First-principles data

| Formula | Symmetry | Theory | Remark | Cell volume per atom [Å³ per atom] | observed |
|---|---|---|---|---|---|
| monoclinic ScBi<sub>2</sub>SeS<sub>3</sub>Cl | Cm | PET-OMat-S (machine-learned potential) | doubtful: it relaxed to a cell whose proportions differ from the given one's by over 8% | 26 | - |
| trigonal HfZrBiSb | P-3m1 | r²SCAN | - | 25 | - |
| triclinic Au<sub>5</sub>BiS<sub>4</sub> | P-1 | PBEsol | - | 22 | - |
| Ba3SrSn2O8 | Cm | SevenNet-l3i5 (machine-learned potential) | - | 17 | - |
| tetragonal RuSn<sub>2</sub> | I4/mcm | BLYP | - | 22 | volume = 19.37 Å³/atom (diffraction) |
| triclinic Ag<sub>7</sub>Cu<sub>2</sub> | P-1 | r²SCAN | - | 16 | - |
| tetragonal Ni<sub>2</sub>ZrGe<sub>2</sub> | P4/nmm | r²SCAN | - | 15 | - |
| CsKNaP | P-3m1 | HSE06 | - | 37 | - |
| tetragonal LiLuS<sub>2</sub> | I4<sub>1</sub>/amd | HSE06 | - | 20 | - |
| rhombohedral Y<sub>4</sub>Ir<sub>2</sub>Pd | R-3m | PBEsol | - | 22 | - |
| orthorhombic Ta<sub>3</sub>Nb<sub>2</sub>Au | Cmmm | r2SCAN+SOC | - | 18 | - |
| Ti4NbVSi4 | P4/m | optB88-vdW | - | 15 | - |